DFT results

formula	space group	functional	remark	result	experiment
BiTh2O2	I4/mmm, tetragonal	HSE	-	theoretical smallest direct band-gap energy Eg,dir 0.85 eV; calculated density 11.21 g cm⁻³	-
RbLi(O2)2	I-42d	r²SCAN	-	theoretical smallest direct band-gap energy Eg,dir 0.69 eV	-
sodium fluoride (NaF)	P63/mmc, hexagonal	GGA-PBE	-	theoretical smallest direct band-gap energy Eg,dir 5.50 eV	NaF (Fm-3m): band gap 11.5 eV
rubidium hexafluorotantalate (RbTaF6)	R-3, rhombohedral	r²SCAN+rVV10	-	theoretical smallest direct band-gap energy Eg,dir 7.11 eV	-
molybdenum trifluoride (MoF3)	R-3c, rhombohedral	r²SCANh	-	theoretical smallest direct band-gap energy Eg,dir 3.82 eV; calculated density 4.48 g cm⁻³	density 4.64 g/cm³ (VF3 type, rhombohedral, powder, directly observed density, not X-ray)
willemite-II silicon nitride	-	HSE	-	theoretical smallest direct band-gap energy Eg,dir 5.71 eV	Si3N4 (cubic spinel, Fd-3m): band gap 4.8 eV (powder, soft X-ray absorption and emission spectroscopy)
KSr2PCl2	P-3m1, trigonal	r²SCAN	-	theoretical smallest direct band-gap energy Eg,dir 1.92 eV	-
K4CuO4	P-1, triclinic	r²SCAN	-	theoretical smallest direct band-gap energy Eg,dir 1.08 eV	-
TaI3Br	P-1	HSE	-	theoretical smallest direct band-gap energy Eg,dir 1.67 eV; theoretical band gap in the presence of spin-orbit coupling 1.46 eV	-
sodium holmium fluoride (NaHoF4)	P3, trigonal	HSE	4f levels left out	theoretical smallest direct band-gap energy Eg,dir 9.78 eV	-
Cs2HgSnPo4	P4/nbm, tetragonal	HSE	-	theoretical smallest direct band-gap energy Eg,dir 0.92 eV	-
CsInBr4	I41/a, tetragonal	HSE	-	theoretical smallest direct band-gap energy Eg,dir 4.22 eV	-
K6MgSi8	R-3c	HSE	-	theoretical smallest direct band-gap energy Eg,dir 2.28 eV	-
thallium bromide (TlBr)	R-3, rhombohedral	HSE	-	theoretical smallest direct band-gap energy Eg,dir 2.87 eV	TlBr (Pm-3m): smallest direct gap 3.05 eV (optical)
delta-Ta2O5	P6/mmm	HSE	-	theoretical smallest direct band-gap energy Eg,dir 3.05 eV	Ta2O5 (Amm2): band gap 4.0 eV (powder, diffuse reflectance)
Tl2LuF5	Cmcm, orthorhombic	HSE	-	theoretical smallest direct band-gap energy Eg,dir 4.78 eV	-
KCuNiF6	R-3m	r²SCAN+U	-	theoretical smallest direct band-gap energy Eg,dir 0.74 eV	-
Y2MnFeO6	P21/c, monoclinic	r²SCAN+U	-	theoretical smallest direct band-gap energy Eg,dir 1.28 eV	-
antiperovskite Mg3SbN	-	r²SCAN+rVV10	-	theoretical smallest direct band-gap energy Eg,dir 1.32 eV	Mg3SbN (Pm-3m): smallest direct gap 1.3 eV (film, 295 K, optical absorption onset)
BaSrZr2O6	P4/mmm, tetragonal	HSE	-	theoretical smallest direct band-gap energy Eg,dir 5.12 eV	-
Sr2SbI	R-3m, rhombohedral	HSE	-	theoretical smallest direct band-gap energy Eg,dir 2.01 eV	-
NaTeO2Cl	Cmcm	r²SCAN+U	-	theoretical smallest direct band-gap energy Eg,dir 3.59 eV	-
Na3AlF6	Fm-3m	r²SCAN0	-	theoretical smallest direct band-gap energy Eg,dir 9.76 eV; calculated density 2.92 g cm⁻³; decomposition energy ΔEd (compound minus competing phases) 70 meV per atom	density 2.77 g/cm³ (cubic, high-temperature phase, stable above 565 C)
MgMo2O7	P42/m	GGA-PBE	-	theoretical smallest direct band-gap energy Eg,dir 3.95 eV	-
Ba5Lu2Hf5O18	P3, trigonal	HSE	-	theoretical smallest direct band-gap energy Eg,dir 5.53 eV; calculated density 8.50 g cm⁻³; decomposition energy ΔEd (compound minus competing phases) 49 meV per atom	-
Pb2GaCl7	P21/m, monoclinic	HSE	-	theoretical smallest direct band-gap energy Eg,dir 4.89 eV	-
perovskite YGaO3	Pnma	HSE	-	theoretical smallest direct band-gap energy Eg,dir 5.82 eV	-
BaPdF4	I4/mcm, tetragonal	HSE	-	theoretical smallest direct band-gap energy Eg,dir 3.79 eV	-
K2SrCdBi2	Pmc21	HSE	-	theoretical smallest direct band-gap energy Eg,dir 0.22 eV	-
LaHgF5	P-6m2, hexagonal	HSE	-	theoretical smallest direct band-gap energy Eg,dir 4.00 eV	-
PdAl2S4	P42/mnm, tetragonal	HSE	-	theoretical smallest direct band-gap energy Eg,dir 2.92 eV	-
RbKPtC2	P3m1	r²SCAN+rVV10	-	theoretical smallest direct band-gap energy Eg,dir 1.17 eV	-